Calculated properties

At the SevenNet-l3i5+D3(BJ) (machine-learned potential) level, Na2MgPb [P63/mmc] shows a volume of 27.6 Å³/atom. As measured, it has a volume of 28.75 Å³/atom (293 K, diffraction).

According to DFT-LDA, titanium tin selenide (TiSn2Se6) [C2/m] has a density of states within about 0.2 eV of the Fermi level of 0.316 states/eV per atom.

According to DFT (PBEsol), the (010) face of Hf-Cu-Al compound Hf2CuAl3 [Cm] (4.3 Å film) has a surface energy of 1.78 J/m2.

At the DFT (PBE) level, the (111) face of Ni-Ga compound Ni3Ga [Pm-3m] (4.1 Å film) (remark: doubtful: it includes the strain energy of another functional's geometry) shows a surface energy of 1.58 J/m2.